{"formula": "Ge2SiN4", "sg": "I-42d", "case": "-3.6% biaxial strain in the (001) plane", "xc": "HSE06@PBE", "calculated energy band gap [eV]": 4.38}
{"formula": "rhombohedral GeSi6", "sg": "R3m, rhombohedral", "xc": "r2SCAN", "calculated smallest direct gap [eV]": 1.524}
{"formula": "B1 SrS", "measured": "volume 27.27 Å³/atom (diffraction)", "xc": "rSCAN", "average volume per atom [Å3/atom]": 27.5}
{"formula": "zinc-blende AlP", "sg": "F-43m, cubic", "case": "+0.5% biaxial strain in the (110) plane", "xc": "GFN1-xTB (tight binding)", "average volume per atom [Å3/atom]": 21.6}
{"formula": "tetragonal HfNbC2", "sg": "P4/mmm, tetragonal", "xc": "PBE", "E_form [eV/atom]": -0.80}
{"formula": "tetragonal Pb2MgSeTe2", "sg": "I4mm, tetragonal", "xc": "PBE", "average volume per atom [Å3/atom]": 30.8}
{"formula": "orthorhombic W2MoO9", "sg": "Cmmm, orthorhombic", "case": "+2% uniaxial strain along [100], other dimensions held", "xc": "PET-OMat-S (machine-learned potential)", "strain-induced change in total energy [meV atom⁻¹]": 6.723, "tension-positive uniaxial stress [GPa]": 6.835}
{"formula": "cubic ordered Al0.75Ga0.25P", "sg": "P-43m, cubic", "case": "+1.6% biaxial strain in the (111) plane, other dimensions held", "xc": "PBE", "harmonic mean of the directional hole effective masses [m_0]": 0.305, "strain-induced change in total energy [meV atom⁻¹]": 6.323, "mean in-plane stress σ_∥ (positive = tensile) [GPa]": 3.046}